| crystal | symmetry | case | observed | functional | calculated band gap [eV] |
|---|---|---|---|---|---|
| PbGeSi7C | Pm | - | - | DFT (r2SCAN) | 0.0 |
| HgCd₄SeTe₄ | Cm | (010) surface, 4.5 Å film | - | HISS | 2.8 |
| Cu₄Ag₅ | P31m | (101̄0) surface, 16.5 Å film | - | hybrid DFT (HSE06) | 0.0 |
| ZnAuLa₂Si₂ | P6̄m2 | (112̄0) surface, 4.3 Å film | - | hybrid DFT (HSE06) | 0.0 |
| ZrHf₂N | Pnna | - | - | DFT (PBEsol) | 0.0 |
| CuRh₂Mo | I4/mmm | (100) surface, 5.8 Å film | - | DFT (r2SCAN) | 0.0 |
| AgAuCa₄N₂ | Amm2 | (010) surface, 5.3 Å film | - | HISS | 0.0 |
| Co₄CaAs₂ | - | (100) slab, about 14 Å thick (on the ordered crystal's own axes) | - | PBEsol+DMFT | 0.0 |
| V₃TiN | P4/mmm | - | - | DFT (r2SCAN) | 0.0 |
| Rh3Co7 | Amm2 | (110) surface, 7.8 Å film | - | HISS | 0.0 |
| MnFe2Co | Pmm2 | (110) surface, 7.9 Å film | - | hybrid DFT (HSE06) | 0.0 |
| ZnHg₂Se₃ | P3m1 | (112̄0) surface, 8.4 Å film | - | hybrid DFT (HSE06) | 1.7 |
| Zn₃Au₂Sc₂ | C2/m | (100) surface, 4.4 Å film | - | hybrid DFT (HSE06) | 0.0 |
| zircon-type VScO₄ | - | - | optical gap 3.49 eV (77 K, lowest band of the luminescence excitation spectrum) | r2SCANh | 3.9 |
| ScLa₄ | I4/mmm | - | - | DFT (r2SCAN) | 0.0 |
| TaYBa₂O₆ | I4/m | (100) surface, 11.8 Å film | bulk TaYBa2O6 (Fm-3m): band gap 4.6 eV (powder, diffuse reflectance) | MS1 | 3.8 |